Computed values

At the DD-r2SCANH level, Co substituting for Si in Bi4Si3O12 in I-43d (1 in 6) (remark: doubtful) shows a calculated widest band gap in the vicinity of the Fermi level of 3.373 eV. Experimentally, undoped Bi4Si3O12 (I-43d) has an optical gap of 4.35 eV (single crystal, transmission cut-off wavelength).
At the GW (G₀W₀@r2SCAN) level, InGa7Te2Se6 in P1 shows a calculated widest band gap in the vicinity of the Fermi level of 1.205 eV and a calculated energy gap between occupied and unoccupied states of 1.205 eV.
At the DD-r2SCANH level, trigonal InAl5AsSb5 in No. 156 shows a calculated widest band gap in the vicinity of the Fermi level of 1.275 eV and a calculated energy gap between occupied and unoccupied states of 1.275 eV.
At the HSE06 hybrid DFT level, Te substituting for Se (site 2 of 6) in Cd4SiSe6 in Cc (1 in 24) shows a calculated widest band gap in the vicinity of the Fermi level of 1.631 eV and a calculated energy gap between occupied and unoccupied states of 1.631 eV. Experiment gives undoped Cd4SiSe6 (monoclinic, Cc) a band gap of 1.95 eV.
According to r2SCAN+D3(BJ), a Se-for-O substitution (4-fold site) in M'-YTaO4 in No. 13 (doped with 3.12% selenium) (remark: doubtful: the cell isn't fully relaxed) has a calculated widest band gap in the vicinity of the Fermi level of 3.663 eV and a calculated energy gap between occupied and unoccupied states of 3.663 eV. Experiment gives YTaO4 (P2/c) an optical gap of 5.1 eV (at an unstated temperature, from absorption and luminescence, on a powder).
At the HSE06 hybrid DFT level, a Hg-for-Zn substitution (site 2 of 3) in monoclinic ordered Mg0.375Cd0.25Zn0.375Se in No. 6 (1 out of 6) shows a calculated widest band gap in the vicinity of the Fermi level of 2.117 eV and a calculated energy gap between occupied and unoccupied states of 2.117 eV.
At the OFR2 level, Pb substituting for K in K2AuMnBr6 in P-1 (1 in 6) shows a calculated widest band gap in the vicinity of the Fermi level of 0.728 eV and a calculated energy gap between occupied and unoccupied states of 0.000 eV.
According to MGGAC, orthorhombic Tl2PdClBr3 in No. 38 has a calculated widest band gap in the vicinity of the Fermi level of 1.220 eV and a calculated energy gap between occupied and unoccupied states of 1.115 eV.
According to r2SCAN+rVV10, a Pb-for-Al substitution (next to 3 C) in rhombohedral Al6C3N2 in No. 166 (1 out of 18) (remark: doubtful: the moment doesn't fit the electron count, so bands are partly filled on this k-mesh) has a calculated widest band gap in the vicinity of the Fermi level of 0.410 eV and a calculated energy gap between occupied and unoccupied states of 0.000 eV.
At the DD-r2SCANH level, a Gd-for-Y substitution in hexagonal Y2O3 in No. 164 (1 out of 18) shows a calculated widest band gap in the vicinity of the Fermi level of 6.771 eV, a calculated energy gap between occupied and unoccupied states of 6.771 eV, a net magnetic moment of the simulation cell (spin only) of 7 μB and a maximum spin magnetic moment on a single atom of 6.936 μB. Experimentally, undoped Y2O3 (Ia-3) has a band gap of 5.6 eV (approximate).
According to r2SCAN0, a neutral vacancy on the Cu sublattice in orthorhombic Cs2AgCuO4 in No. 38 (supercell size: 32 atoms) (remark: doubtful) has a calculated widest band gap in the vicinity of the Fermi level of 1.944 eV.
According to DD-RSH-CAM, a neutral O vacancy (site 2 of 4) in K3Ta2NbO9 in Cmmm (30-atom cell) (remark: doubtful: the run may have ended in a false, metastable or unconverged electronic or spin state) has a calculated widest band gap in the vicinity of the Fermi level of 3.388 eV, a calculated energy gap between occupied and unoccupied states of 0.000 eV, a net magnetic moment of the simulation cell (spin only) of 0.250 μB and a maximum spin magnetic moment on a single atom of 0.039 μB.